orthorhombic lanthanum tantalate, +3% uniaxial strain along [100]
functional: r2SCAN
volume per atom: 13.9 Å³ per atom
expt.: unstrained LaTaO4 (Cmc21): volume 13.61 Å³/atom (diffraction)

Ag3RhCo6 in P3m1
functional: HSE06
calculated band gap: 0.00 eV

Sc5SbTe4 in Immm, orthorhombic, on the lattice of Sc5AsTe4
functional: r2SCAN
average distance from each atom to its closest neighbor: 2.883 Å
average of the 6 shortest interatomic distances from the Sb site: 2.870 Å

La6BiSbO6 in Cm, monoclinic
functional: HSE06
crystallographic density Dx: 6.742 g/cm³
average distance from each atom to its closest neighbor: 2.495 Å
a-axis lattice constant: 13.88 Å
unit-cell edge length b: 4.120 Å
c-axis lattice parameter: 12.36 Å
lattice parameter β (conventional cell): 118.6 °

H8TiN2F6 in P-3m1, at 2 GPa
functional: HSE06+D3
optical absorption threshold at 10 per micron: 7.334 eV
power reflection coefficient at 589 nm: 4.151 %
index of refraction at 589 nm: 1.512
absorption index k at 589 nm: 0.000
index of refraction at 193 nm: 1.720
absorption index k at 193 nm: 0.000

Na2InBO4 in I-4, tetragonal
functional: PBEsol
volume per atom: 11.9 Å³ per atom

NaAgTlAlS4 in I-4
functional: WC
orientationally averaged effective hole mass (harmonic average): 1.217 m_e

HfZrSn2Se2Te6 in Pm
functional: rev-vdW-DF2
heat of formation: -0.52 eV per atom

Co4PtCu in Pmm2
functional: PBEsol
heat of formation: 0.02 eV per atom

NiCo3Ge3Si in R3, -1.6% biaxial strain in the (10-10) plane
functional: HSE06
average DOS within approximately ±0.2 eV of the Fermi level: 0.274 states/eV per atom
strain energy: 6.754 meV per atom
average in-plane normal stress (+ tensile, − compressive): -5.979 GPa

SrGaTaO5 in C2/c, monoclinic
functional: HSE06
calculated direct band gap: 5.226 eV

RhCo4 in I4/m, tetragonal
functional: r2SCAN
remark: doubtful: it includes the strain energy of another functional's geometry
heat of formation: 0.00 eV per atom

Ag3CuRu2 in Amm2, orthorhombic
functional: r2SCAN
net magnetic moment μ: 0.61 μB per atom

Sn2TiO4 in P42/mbc, tetragonal, +3% biaxial strain in the (001) plane
functional: PBE0
calculated band gap: 2.85 eV
expt.: Sn2TiO4 (P42/mbc): optical gap 1.5 eV (roughly, the onset of the photovoltage, at an unstated temperature, by surface photovoltage spectroscopy, on a powder)

zinc silicate-II, at 2.5 GPa
functional: HSE06
calculated band gap: 4.75 eV
expt.: Zn2SiO4 (willemite, R-3) at ambient pressure: band gap 5.4 eV

CaSnS2 in P4/nmm, started as Pmn21
functional: HSE06
volume per atom: 24.1 Å³ per atom